Simulation summary

With HSE06+D3(BJ), we obtain for a neutral phosphorus vacancy (site 4 of 4) in Al3P2As (space group P1, triclinic) (24-atom supercell) a computed largest energy gap near the Fermi level of 0.635 eV and a computed energy of the lowest unoccupied state relative to the highest occupied state of 0.000 eV. Calculations on spinel cadmium aluminum selenide with LDA yield a computed largest energy gap near the Fermi level of 1.050 eV and a computed energy of the lowest unoccupied state relative to the highest occupied state of 1.050 eV. As measured, CdAl2Se4 (I-4) has an optical gap of 2.95 eV (assuming a direct transition, at room temperature, by optical transmittance and reflectance, on a single crystal). Calculations on Sb2S3 (space group C2/m) with r²SCAN+rVV10 yield a computed largest energy gap near the Fermi level of 1.312 eV and a computed energy of the lowest unoccupied state relative to the highest occupied state of 1.312 eV. As measured, Sb2S3 (Pnma) has a band gap of 1.68 eV. With PBE, we obtain for AuScO2 (space group R-3m) a computed largest energy gap near the Fermi level of 1.872 eV and a computed energy of the lowest unoccupied state relative to the highest occupied state of 1.872 eV. With PBE, we obtain for BaSr2Ti2SnO9 (space group P3m1) a computed largest energy gap near the Fermi level of 2.449 eV and a computed energy of the lowest unoccupied state relative to the highest occupied state of 2.449 eV. Calculations on a hafnium-for-yttrium substitution (site 1 of 2) in Y2TaNbO8 (space group C2, monoclinic) (substituted fraction x = 1/4) with PBE0@PBE yield a computed largest energy gap near the Fermi level of 3.835 eV, a computed energy of the lowest unoccupied state relative to the highest occupied state of 2.083 eV, a net spin magnetic moment per cell of 1 μ_B and a largest local spin magnetic moment μ_spin of 0.639 μ_B. Calculations on a neutral Mg vacancy (site 1 of 2) in Mg4GeSiO8 (space group P3m1) (28-atom cell) with PBE yield a computed largest energy gap near the Fermi level of 3.638 eV and a computed energy of the lowest unoccupied state relative to the highest occupied state of 0.000 eV. Calculations on a neutral Li interstitial in ZnCd3Te4 (space group P-43m) (32-atom cell) with LDA yield a computed largest energy gap near the Fermi level of 0.728 eV and a computed energy of the lowest unoccupied state relative to the highest occupied state of 0.000 eV.